First-principles data

With LDA, we obtain for PdSi2 (Fm-3m) (remark: without LO-TO splitting) a top zone-centre optical mode of 275 cm^-1.
With BEEF-vdW, we obtain for I₆MgRbSb (P312) (remark: without LO-TO splitting) a top zone-centre optical mode of 195 cm^-1.
With PET-OMat-S (machine-learned potential), we obtain for SiSnSrZn₂ (I4mm) (remark: without LO-TO splitting) a top zone-centre optical mode of 285 cm^-1.
Calculations on In₂Te₃ (P2₁/m) (keeping the Sc₂Te₃ lattice) with SevenNet-0 (machine-learned potential) (remark: without LO-TO splitting) yield a top zone-centre optical mode of 131 cm^-1.
With r²SCAN, we obtain for Rb2SeBr4 (I4/mmm) (+1% biaxial strain in the (110) plane) (remark: without LO-TO splitting) a top zone-centre optical mode of 167 cm^-1.
Calculations on Sn2CSi5 (Cmm2) with r²SCAN (remark: without LO-TO splitting) yield a top zone-centre optical mode of 556 cm^-1.
Calculations on AgCuPt (P4/nmm) (keeping the CoPtCu lattice) with MACE-MPA-0 (machine-learned potential) (remark: without LO-TO splitting) yield a top zone-centre optical mode of 296 cm^-1.
Calculations on Pb₃S₂Se (C2/c) (biaxial ε∥ = -2.4%, (001) plane) with PET-OMat-S (machine-learned potential) (remark: without LO-TO splitting) yield a top zone-centre optical mode of 208 cm^-1.
With r²SCAN, we obtain for Br₄CsGeRb (I4mm) (biaxial ε∥ = -2%, (110) plane) (remark: without LO-TO splitting) a top zone-centre optical mode of 138 cm^-1.
With MACE-MPA-0 (machine-learned potential), we obtain for C₃N₃Ta₂V₄ (P3m1) (remark: without LO-TO splitting) a top zone-centre optical mode of 609 cm^-1.
With PBEsol, we obtain for AlCuY₂ (Fm3̄m) (remark: without LO-TO splitting) a top zone-centre optical mode of 251 cm^-1.
With MACE-MPA-0+D3(BJ) (machine-learned potential), we obtain for Ca₃S₄Sb₂Te₂ (R3̄m) (remark: without LO-TO splitting) a top zone-centre optical mode of 297 cm^-1.
With PBEsol, we obtain for MgZnPb2As4 (I-4) (remark: without LO-TO splitting) a top zone-centre optical mode of 298 cm^-1.
Calculations on Ca2AgCd (Fm-3m) with HSE06 (remark: without LO-TO splitting) yield a top zone-centre optical mode of 183 cm^-1.
Calculations on alpha-Al₄C₄Si (+3% uniaxial deformation along [11̄00]) with PBE0 (remark: without LO-TO splitting) yield a top zone-centre optical mode of 934 cm^-1.
With r²SCAN, we obtain for Al₂CuKSe₄ (I4̄) (remark: without LO-TO splitting) a top zone-centre optical mode of 369 cm^-1.
With PBEsol, we obtain for Y2In3Ga3Sb8 (P3m1) (remark: without LO-TO splitting) a top zone-centre optical mode of 209 cm^-1.
Calculations on Sc₂Se₃ (P3̄m1) with rev-vdW-DF2 (remark: without LO-TO splitting) yield a top zone-centre optical mode of 289 cm^-1.
With HSE06, we obtain for CuLuSi (P6₃mc) (remark: without LO-TO splitting) a top zone-centre optical mode of 322 cm^-1.
Calculations on Pb2Hg4STe5 (P3m1) (on the lattice of Cd2Hg4STe5) with r²SCAN (remark: without LO-TO splitting) yield a top zone-centre optical mode of 194 cm^-1.
With HSE06, we obtain for Ga₃InN₄ (R3m) (+0.75% [11̄00]/[112̄0] shear strain) (remark: without LO-TO splitting) a top zone-centre optical mode of 739 cm^-1.
Calculations on Na2HOCl (P4mm) with optB88-vdW (remark: without LO-TO splitting) yield a top zone-centre optical mode of 3517 cm^-1.
Calculations on SrHfO3 (Cmcm) with r²SCAN (remark: without LO-TO splitting) yield a top zone-centre optical mode of 742 cm^-1.
Calculations on full-Heusler AuBa₂Sb with GAM (remark: without LO-TO splitting) yield a top zone-centre optical mode of 85 cm^-1.
Calculations on CuTiZr (P4/nmm) with PBEsol (remark: without LO-TO splitting) yield a top zone-centre optical mode of 294 cm^-1.
With HSE06, we obtain for Li2InAlSeS3 (P1) (-1.6% biaxial strain in the (001) plane) (remark: without LO-TO splitting) a top zone-centre optical mode of 432 cm^-1.
With r²SCAN, we obtain for B₄Ga₃P₇ (I4̄m2) (biaxial ε∥ = -2%, (100) plane) (remark: without LO-TO splitting) a top zone-centre optical mode of 739 cm^-1.
Calculations on BaNi2Cd (R-3m) with MACE-MPA-0 (machine-learned potential) (remark: without LO-TO splitting) yield a top zone-centre optical mode of 193 cm^-1.
With r²SCAN, we obtain for Cu3AsS4 (P-43m) (+2.4% biaxial strain in the (001) plane, other dimensions held) (remark: without LO-TO splitting) a top zone-centre optical mode of 303 cm^-1.
With PBEsol, we obtain for La₂O₃ (R3̄c) (remark: without LO-TO splitting) a top zone-centre optical mode of 508 cm^-1. In the lab, La2O3 (P-3m1) shows a highest zone-centre phonon of 408 cm⁻¹ (single crystal, Raman spectroscopy).
Calculations on Ti2Ni (I4/mcm) with PBEsol (remark: without LO-TO splitting) yield a top zone-centre optical mode of 300 cm^-1.
Calculations on Be₂P₄PbSi (I4̄) with PET-OMat-S (machine-learned potential) (remark: without LO-TO splitting) yield a top zone-centre optical mode of 598 cm^-1.